Within DFT (PBEsol), an As atom occupying a P lattice site (As_P) in Pt5NiP (P4/mmm, #123) (1 in every 4 substituted) is found to have a lattice constant a of 3.855 Å, a lattice constant c of 6.907 Å and a mean distance from the doped site to its 8 nearest neighbours of 2.481 Å. Zr2Ag3 (I4/mmm) was studied in DFT (r2SCAN), where its lattice constant a equals 3.358 Å, its lattice constant c equals 17.43 Å, its density equals 8.551 g/cm³, its mean distance to the nearest neighbour equals 2.896 Å and its shortest distance between two atoms equals 2.840 Å. Within DFT (PBEsol), K2FeNiCl6 (C2, #5) (remark: doubtful) is found to have a lattice constant a of 11.70 Å. NpOs2Si2 (I4/mmm, #139) was studied in DFT (PBEsol), where its lattice constant a equals 4.108 Å, its lattice constant c equals 9.620 Å, its density equals 13.78 g/cm³, its mean distance to the nearest neighbour equals 2.536 Å and its shortest distance between two atoms equals 2.384 Å. A (100)-oriented film of Ti3PdAl2 (~10 Å thick ({110} of the parent tetragonal lattice)) was studied in DFT (PBEsol), where its lattice constant a equals 4.158 Å, its lattice constant b equals 11.74 Å, its mean distance to the nearest neighbour equals 2.658 Å and its height between the outermost atoms equals 7.542 Å. SrPdSb (P-6m2, #187) was studied in DFT (r2SCAN), where its lattice constant a equals 4.564 Å, its lattice constant c equals 4.506 Å, its density equals 6.451 g/cm³, its mean distance to the nearest neighbour equals 2.912 Å and its shortest distance between two atoms equals 2.635 Å. Zr3Co8In (P3m1, #156) was studied in DFT (r2SCAN), where its lattice constant a equals 4.890 Å and its lattice constant c equals 8.080 Å. A Mn atom occupying a Mg lattice site (Mn_Mg) (next to 4 Mg and 12 Zn) in Mg3IrZn8 (P3m1, #156) (1 in every 9 substituted) was studied in DFT (r2SCAN), where its lattice constant a equals 5.020 Å, its lattice constant c equals 8.119 Å, its mean distance from the doped site to its 16 nearest neighbours equals 2.961 Å and its change in volume per atom equals -1.212 %. Within DFT (r2SCAN), a Cl atom occupying a S lattice site (Cl_S) in Ag3SI (R3, #146) (1 in every 7 substituted) is found to have a lattice constant a of 6.891 Å, a lattice constant c of 8.767 Å, a mean distance from the doped site to its 6 nearest neighbours of 2.880 Å and a change in volume per atom of 1.730 %. A Rh atom occupying a Ge lattice site (Rh_Ge) in Cu2GeS3 (Imm2, #44) (1 in every 5 substituted) was studied in DFT (r2SCAN), where its lattice constant a equals 3.762 Å, its lattice constant b equals 11.05 Å, its lattice constant c equals 5.240 Å, its mean distance from the doped site to its 4 nearest neighbours equals 2.272 Å and its change in volume per atom equals -0.811 %. TaNb5AsP5 (P1, #1) was studied in DFT (r2SCAN), where its lattice constant a equals 3.346 Å, its lattice constant b equals 3.358 Å and its lattice constant c equals 17.47 Å. W2RhAl5 (P4/mmm) was studied in DFT (r2SCAN), where its lattice constant a equals 3.808 Å and its lattice constant c equals 8.170 Å. Within DFT (r2SCAN), a Sb atom occupying an Ir lattice site (Sb_Ir) in Ca4IrO6 (R-3c, #167) (1 in every 4 substituted) is found to have a lattice constant a of 9.352 Å, a lattice constant c of 11.20 Å, a mean distance from the doped site to its 6 nearest neighbours of 1.991 Å and a change in volume per atom of 1.200 %. A Sn atom occupying an Al lattice site (Sn_Al) (next to 4 As) in InAl3As3Sb (Pm, #6) (1 in every 12 substituted) was studied in DFT (r2SCAN), where its lattice constant a equals 5.935 Å, its lattice constant b equals 4.214 Å, its lattice constant c equals 8.403 Å, its mean distance from the doped site to its 4 nearest neighbours equals 2.726 Å and its change in volume per atom equals 2.310 %. Cu2VS4 (P-42m) was studied in r2SCAN+D3(BJ), where its lattice constant a equals 5.357 Å, its lattice constant c equals 4.937 Å, its density equals 3.589 g/cm³, its mean distance to the nearest neighbour equals 2.194 Å and its mean spacing of the layers equals 4.937 Å. Within hybrid DFT (HSE06), Se substituting for O in Cu2CdO4 (I41/a) (6.25% Se) is found to have a lattice constant a of 5.824 Å, a lattice constant c of 9.393 Å, a mean distance from the doped site to its 2 nearest neighbours of 2.219 Å and a change in volume per atom of 6.279 %. RbMgBiCl6 (P312) was studied in DFT (r2SCAN), where its lattice constant a equals 6.818 Å and its lattice constant c equals 7.203 Å. ScIn5N6 (P3m1, #156) was studied in DFT (r2SCAN), where its lattice constant a equals 3.550 Å and its lattice constant c equals 16.97 Å. Within DFT (r2SCAN), Cd4S3Se (R3m, #160) is found to have a lattice constant a of 4.199 Å and a lattice constant c of 82.39 Å. Within DFT (r2SCAN), a Ca atom occupying a Ti lattice site (Ca_Ti) in TiSi2 (P3212, #153) (1 in every 9 substituted) is found to have a lattice constant a of 4.776 Å, a lattice constant c of 6.658 Å, a mean distance from the doped site to its 10 nearest neighbours of 2.844 Å and a change in volume per atom of 4.469 %. A Sc atom occupying a Bi lattice site (Sc_Bi) (site 2 of 2) in GeBi4Te7 (P-3m1, #164) (1 in every 12 substituted) was studied in r2SCAN+rVV10, where its lattice constant a equals 4.344 Å, its lattice constant c equals 24.33 Å, its mean distance from the doped site to its 6 nearest neighbours equals 2.970 Å and its change in volume per atom equals -0.494 %. In experiments on Sr2CrReO6 (Fm-3m), a = 7.815 Å (powder, X-ray diffraction). Sr2CrReO6 (Fm-3m, #225) was studied in DFT (PBEsol) (remark: doubtful), where its lattice constant a equals 7.766 Å, its density equals 7.226 g/cm³, its mean distance to the nearest neighbour equals 2.095 Å and its mean distance from Sr to its 12 nearest neighbours equals 2.746 Å. Within DFT (r2SCAN), Cl substituting for O (next to 6 Cd) in Cd4HgO5 (C2/m) (1 in 15) is found to have a lattice constant a of 11.26 Å, a lattice constant b of 3.386 Å, a lattice constant c of 8.330 Å, a mean distance from the doped site to its 6 nearest neighbours of 2.631 Å and a change in volume per atom of 3.987 %. Hf2ZrS3Se3 (P31m, #157) was studied in r2SCAN+D3(BJ), where its lattice constant a equals 6.412 Å and its lattice constant c equals 6.038 Å. An Al atom occupying a Si lattice site (Al_Si) in Rh3Si (I4/mcm, #140) (1 in every 8 substituted) was studied in DFT (r2SCAN), where its lattice constant a equals 5.175 Å, its lattice constant c equals 7.995 Å, its mean distance from the doped site to its 8 nearest neighbours equals 2.549 Å and its change in volume per atom equals 0.383 %. Experiment gives Mo (bcc, Im-3m) a density of 10.28 g/cm³ (293 K). Mo (Pm-3n, #223) was studied in DFT (r2SCAN), where its lattice constant a equals 5.027 Å, its density equals 10.03 g/cm³, its mean distance to the nearest neighbour equals 2.588 Å and its shortest distance between two atoms equals 2.514 Å. A Ca atom occupying a Rb lattice site (Ca_Rb) in RbICl (P-1, #2) (1 in every 10 substituted) was studied in DFT (PBEsol), where its lattice constant a equals 4.540 Å, its lattice constant b equals 4.530 Å, its lattice constant c equals 11.32 Å, its mean distance from the doped site to its 5 nearest neighbours equals 2.723 Å and its change in volume per atom equals -2.836 %. Within DFT (r2SCAN), an Ir atom occupying a Ru lattice site (Ir_Ru) in V2MoRu (P4/mmm, #123) (1 in every 8 substituted) is found to have a lattice constant a of 4.278 Å, a lattice constant c of 3.013 Å, a mean distance from the doped site to its 8 nearest neighbours of 2.637 Å and a change in volume per atom of 0.106 %. A S atom occupying a N lattice site (S_N) in C3N (Cmmm, #65) (dopant: S, 12.5%) was studied in r2SCAN+D3(BJ), where its lattice constant a equals 4.254 Å, its lattice constant b equals 7.364 Å, its lattice constant c equals 6.316 Å, its mean distance from the doped site to its nearest neighbour equals 1.495 Å and its change in volume per atom equals -1.267 %. Ga2BP2As (I-4m2, #119) was studied in DFT (r2SCAN), where its lattice constant a equals 3.654 Å, its lattice constant c equals 16.07 Å, its density equals 4.444 g/cm³, its mean distance to the nearest neighbour equals 2.228 Å and its mean distance from As to its 4 nearest neighbours equals 2.375 Å. LaCoC2 (Amm2, #38) was studied in DFT (r2SCAN), where its lattice constant a equals 3.937 Å, its lattice constant b equals 4.528 Å, its lattice constant c equals 6.107 Å, its density equals 6.767 g/cm³, its mean distance to the nearest neighbour equals 1.876 Å and its shortest distance between two atoms equals 1.370 Å. Hf2Co3NiSi4 (P-4m2, #115) was studied in DFT (PBEsol), where its lattice constant a equals 3.691 Å and its lattice constant c equals 9.573 Å.